Calculated properties

SnSc₅ZrMg (No. 38) by HSE06 → near-Fermi-level density of states (DOS, window half-width ≈ 0.2 eV) 1.054 states/eV per atom
GeSb2Te4 (R-3m), +4.5% biaxial strain in the (0001) plane, other dimensions held by r²SCAN → mean nearest-neighbor separation 3.070 Å, minimum first-shell coordination distance d_min of Sb 3.080 Å, maximum first-shell bond length around antimony 3.308 Å
MnAgCuAl (F-43m), -2% biaxial strain in the (001) plane by LDA → M_orb for the most magnetic atomic species 0.009 μ_B
W4Mo3 (I4/mmm), +2% uniaxial strain along [110], other dimensions held by r2SCAN+rVV10 (remark: doubtful) → near-Fermi-level density of states (DOS, window half-width ≈ 0.2 eV) 0.446 states/eV per atom
AlAgMg₂Se₄ (No. 121) by PBEsol → formation energy -0.9 eV per atom
Pb₃Y (No. 221) by r²SCAN → atomic volume 29 Å3/atom [experiment: volume 27.89 Å³/atom (diffraction)]
Co2FeSi (Fm-3m), +3.6% shear strain between [001] and [110] by LDA → magnetic moment per atom 1.3 μ_B/atom [experiment: unstrained Co2FeSi (full Heusler L21, Fm-3m): saturation moment per atom 1.488 μB]
In5AlAs2P4 (P1), +1% biaxial strain in the (010) plane by TPSSh → calculated band gap Eg 1.3 eV
ScBaB₂O₆ (No. 148), -2% uniaxial deformation along [11̄00] by r²SCAN → near-Fermi-level density of states (DOS, window half-width ≈ 0.2 eV) 0.493 states/eV per atom, E_strain 2.408 meV/atom, uniaxial stress (tension positive) -2.680 GPa
InCuSb (No. 107) by HSE06 → calculated band gap Eg 0.0 eV
InSb (No. 63), +2% (100) biaxial strain by MS-PBEl (remark: doubtful) → E_strain 6.948 meV/atom
SnGa₅Ba₅ (No. 187), -1.2% (0001) biaxial strain by PBEsol → near-Fermi-level density of states (DOS, window half-width ≈ 0.4 eV) 0.461 states/eV per atom, E_strain 1.523 meV/atom, mean in-plane normal stress in the tension-positive convention -0.619 GPa
SnCuO₂ (No. 74) by rVV10 (remark: not the ground state) → formation energy -0.9 eV per atom
WNb₂ZrSe₈ (No. 25) by rVV10 → formation energy -0.8 eV per atom
Al₃Au₂IrHf₃ (No. 189) by PBEsol → atomic volume 17 Å3/atom
GaHg₂CuSe₄ (No. 39) by PBEsol → configurational energy (I4̄ ordering taken as zero) 6.168 meV/atom
Ag₃NaFr₄S₄ (No. 12), under 1 GPa pressure by HSE06 → calculated minimum direct band gap 2.927 eV
C₆H₇NSe₃ (No. 11) by rVV10 → formation energy 0.1 eV per atom
NiPd₂Mn₃ (No. 74) by PET-OMat-S (machine-learned potential) → bulk modulus K 118 GPa
Al₄GaP₄As (No. 160), sheared by +2.4% between the [0001] and [112̄0] axes by r²SCAN → electron band mass 0.34 m_0
Ga₄Ni₂LuEr (No. 38) by PBEsol → magnetic moment per atom 0.3 μ_B/atom
PSeCl (No. 11), with the lattice vectors of AsSeCl by r2SCAN+D3(BJ) → onset of the high-absorption region (α ≥ 10/μm) 2.199 eV, R(589 nm) 33.93 %, index of refraction at 589 nm 3.753, Im(ñ) at 589 nm 0.359, index of refraction at 193 nm 1.419, Im(ñ) at 193 nm 1.727
V₂BiF₉ (No. 150) by optB88-vdW → near-Fermi-level density of states (DOS, window half-width ≈ 0.4 eV) 0.503 states/eV per atom, near-EF spin polarization 100 %, maximum atom-resolved spin moment 1.844 μ_B
PdPt₂La₃Mg₃ (No. 189) by r²SCAN → atomic volume 24 Å3/atom
RhSn2 (Fm-3m) by HSE12s → near-Fermi-level density of states (DOS, window half-width ≈ 0.2 eV) 0.312 states/eV per atom, ⟨vF⟩ 10.33 10⁵ m/s, Hill-averaged shear modulus GH 35.46 GPa, E_Hill 96.77 GPa, stiffness matrix element C11 171.8 GPa, stiffness matrix element C12 92.88 GPa
C₁₀H₁₄O₄Pt (No. 2) by r2SCAN+D3(BJ) (remark: doubtful) → harmonic mean of the directional hole effective masses 2.426 m_0
AlY₂Si (No. 38) by LDA (VWN) → near-Fermi-level density of states (DOS, window half-width ≈ 0.2 eV) 0.708 states/eV per atom, ⟨vF⟩ 3.008 10⁵ m/s
orthorhombic ZrCaO₃ (No. 62), -0.8% uniaxial deformation along [010] by LDA (VWN) → calculated minimum direct band gap 3.916 eV
Rh₆CrLa (No. 123) by r²SCAN → crystallographic density Dx 10.97 g/cc, mean nearest-neighbor separation 2.644 Å, length of lattice vector a 3.915 Å, lattice parameter c 7.983 Å, average of the 12 shortest interatomic distances from the La site 2.924 Å
FeRbF₆ (No. 148), with the lattice vectors of KFeF₆ by PBEsol (remark: doubtful) → electron band mass 4.81 m_0
NbSnS2Se2 (P-3m1) by rev-vdW-DF2 → atomic volume 22 Å3/atom
Ti₂TaBa₃O₉ (No. 164) by HSE06 (remark: doubtful: it includes the strain energy of another functional's geometry) → formation energy -3.2 eV per atom